{"formula": "ZrSnO4", "sg": "I41/amd", "xc": "PET-MAD-S 1.6 (machine-learned potential)", "minimum optical phonon frequency ω_min at the Γ point (imaginary modes negative) [cm-1]": 77.35}
{"formula": "Cd2HgZnS4", "sg": "P-4m2", "xc": "GLLB-SC", "calculated bandgap energy [eV]": 1.72}
{"formula": "KAgZn3S3O", "sg": "Cm", "xc": "PBEsol", "largest normal-mode wavenumber at the simulation cell's Brillouin-zone center [cm-1]": 502.8}
{"formula": "monoclinic As₂SeSCl₂", "sg": "Pm, no. 6", "xc": "HSE06+D3(BJ)", "remark": "doubtful: the cell and its end members may not have kept one structure", "alloy formation enthalpy from the P21/m parent compounds AsSCl and AsSeCl [meV per atom]": 3.040}
{"formula": "ZnN6", "sg": "P21/c", "case": "-0.75% uniaxial strain along [010]", "measured": "ZnN6 (P21/c): a = 3.459, b = 16.261 Å (experimental cell quoted from ICSD 430428, on the paper's own axes)", "xc": "r2SCAN+D3(BJ)", "cell length a [angstrom]": 3.445, "lattice parameter b [angstrom]": 15.98, "c [angstrom]": 7.350, "mass per unit volume [g/cc]": 2.638, "mean nearest-neighbor separation [angstrom]": 1.278, "smallest first-neighbour distance of zinc [angstrom]": 1.976}
{"formula": "Zn2SeTe", "sg": "P3m1", "case": "at 0.5 GPa", "xc": "Stillinger-Weber (force field)", "minimum optical phonon frequency ω_min at the Γ point (imaginary modes negative) [cm-1]": 30.54}
{"formula": "rhombohedral SrZnC₂O₆", "sg": "R3̄, no. 148", "xc": "BEEF-vdW", "heat of formation [eV per atom]": -1.91}
{"formula": "In2AlP2N", "sg": "P3m1", "xc": "PET-MAD-S 1.6 (machine-learned potential)", "remark": "without LO-TO splitting", "highest optical phonon frequency at Γ [cm-1]": 541}
{"formula": "monoclinic Al₂In₂NP₃", "sg": "Cm, no. 8", "xc": "r2SCAN", "cell volume per atom [Å³/atom]": 20.0}
{"formula": "tetragonal Ti-W-Co compound Ti₄WCo₃", "sg": "P4/mmm, no. 123", "xc": "vdW-DF3-opt2", "cell volume per atom [Å³/atom]": 13.5}
{"formula": "rhombohedral WS₂", "xc": "PET-OMAD-S+D3(BJ) (machine-learned potential)", "minimum optical phonon frequency ω_min at the Γ point (imaginary modes negative) [cm-1]": 290.6}
{"formula": "tetragonal Cs₂ZnTiTe₄ (cesium zinc titanium telluride)", "sg": "I4̄2m, no. 121", "xc": "PBEsol", "ε_s": 10.2}
{"formula": "tetragonal Sn₄GeS₅", "sg": "I4, no. 79", "xc": "HSE06", "cell volume per atom [Å³/atom]": 24.2}
{"formula": "MgHgSi2P4", "sg": "I-4", "xc": "r2SCAN", "cell volume per atom [Å³/atom]": 21.0}
{"formula": "orthorhombic Ca-Cd compound Ca₃Cd₂", "sg": "Immm, no. 71", "xc": "PET-OMAD-S (machine-learned potential)", "bulk modulus [GPa]": 29}
{"formula": "orthorhombic Mg-Ru-In compound MgRuIn", "sg": "Pmmm, no. 47", "xc": "HSE06", "heat of formation [eV per atom]": -0.12}
{"formula": "tetragonal Be₂ZnCdSe₄ (beryllium zinc cadmium selenide)", "sg": "I4̄, no. 82", "xc": "r2SCAN", "heat of formation [eV per atom]": -0.84}
{"formula": "LaYPd2O5", "sg": "Pm", "xc": "PBEsol", "electron effective mass m* [m_0]": 1.31}
{"formula": "Ta2MoAlN2", "sg": "P4/nmm", "xc": "OFR2", "calculated bandgap energy [eV]": 0.00}
{"formula": "tetragonal CuAl₃P₂Se₂", "sg": "P4̄m2, no. 115", "xc": "r2SCAN", "remark": "doubtful", "c-axis lattice thermal conductivity at 300 K [W/mK]": 4.729}
{"formula": "hexagonal Al₂InP₃ (aluminum indium phosphide)", "sg": "P6₃22, no. 182", "case": "under biaxial strain of -3.6% in the (101̄0) plane", "xc": "GFN1-xTB (tight binding)", "strain energy E_s [meV per atom]": 14.48, "average in-plane normal stress (+ tensile, − compressive) [GPa]": -3.392}
{"formula": "cubic VRhSb (vanadium rhodium antimonide)", "sg": "F4̄3m, no. 216", "xc": "LDA", "magnetization M [μ_B/atom]": 0.33}
{"formula": "tetragonal RbMg₄PAs₂", "sg": "P4/mmm, no. 123", "xc": "PBEsol", "remark": "doubtful", "electron effective mass m* [m_0]": 0.37}
{"formula": "hexagonal Sc-Pt-Al compound ScPt₂Al₃", "sg": "P6/mmm, no. 191", "xc": "PET-OMAD-S (machine-learned potential)", "C44 [GPa]": 68.42, "Poisson's ratio from the Hill-averaged bulk and shear moduli": 0.283, "aggregate compressional wave velocity V_P [km s⁻¹]": 5.068, "S-wave velocity of the polycrystalline material [km s⁻¹]": 2.789, "Debye temperature from elastic constants [K]": 364.4}